Simulation summary

formula  symmetry  system  functional  remark  calculated energy gap [eV]  lab value
KLiZnTe$_2$  P3m1  -  CAM-B3LYP  -  4.15  -
1T-tin disulfide  -  +3% [11-20]/[1-100] shear strain  HSE06+D3(BJ)  -  2.18  unstrained SnS2 (2H polytype, hexagonal layered, P-3m1): band gap = 2.25 eV (single crystal, 300 K, FTIR optical absorption)
calcium zirconate  R3c  -  rSCAN  -  5.02  -
Nb$_7$Cr  Cmmm  -  DFT-HSE06  -  0.00  -
Ag2ZnSnTe4  I-4  +2.25% biaxial strain in the (001) plane  HSEsol  -  0.81  -
tialite (aluminum titanate)  -  under uniaxial strain of -1.2% in the [010] direction  B1WC  -  4.53  -
TiIr  Cmmm  -  optB86b-vdW  -  0.00  TiIr (phase not stated): band gap = 0 eV (a metal, no gap)
LiBa$_2$CuAs$_2$  P-6m2  fixed LiBa$_2$CuSb$_2$ cell  DFT-PBEsol  -  0.00  -
Ga$_4$NPAs$_2$  P-42m  -  DFT-HSE06  doubtful  0.41  -
tetragonal lanthanum vanadate  -  -  DFT-HSE06  -  4.55  LaVO4 (monoclinic monazite, P21/c): band gap = 3.5 eV (powder)
ordered AlP$_{0.75}$As$_{0.25}$  I-42m  under uniaxial strain of +1.2% in the [001] direction  DD-r²SCANH  -  2.24  -
ordered Mg$_{0.5}$Zn$_{0.5}$O  I4$_1$/amd  -  GLLB-SC  -  3.78  Mg0.5Zn0.5O (alloy): band gap = 4.5 eV (film, metastable solid solution)
In$_2$CdF$_4$  I4/mmm  +3.6% biaxial strain parallel to (001), zero out-of-plane strain  MS-PBEl  -  1.40  -
PdAuIn$_2$  P-3m1  -  r²SCAN+D3(BJ)+SOC  -  0.00  -
Ti  P6/mmm  -2.4% uniaxial strain along [1-100]  DFT-HSE06  -  0.00  unstrained Ti (hexagonal): band gap = 0 eV (a metal, no gap)
Cd2Y  Fd-3m  -  mBEEF  -  0.00  -
Sc$_2$Zr$_2$FeRuCo$_2$  I4mm  +2.4% biaxial strain parallel to (001), zero out-of-plane strain  DFT-PBEsol  -  0.00  -
Ca5VO6  C2/m  -2% uniaxial strain along [010]  r²SCANh  not the ground state  2.37  -
ordered Ba$_{0.75}$Sr$_{0.25}$ZnO$_2$  Pm  -  DFT-HSE06  -  3.82  -
K2CdThTe4  P2/m  -  RS-DDH  -  1.76  -
rubidium  Fddd  -  DFT-HSE06  -  0.00  Rb (Im-3m): band gap = 0 eV (a metal, no gap)
AuBiO2  C2/m  -  revPBE0  -  2.84  -
strontium zinc oxide  Pnma  -  DD-RSH-CAM+SOC  -  5.41  SrZnO2 (Pnma): band gap = 3.95 eV (nanostructure, optical absorption edge)
AGGS  I-4  -  DD-r²SCANH  -  3.52  AgGaGeS4 (Fdd2): band gap = 2.95 eV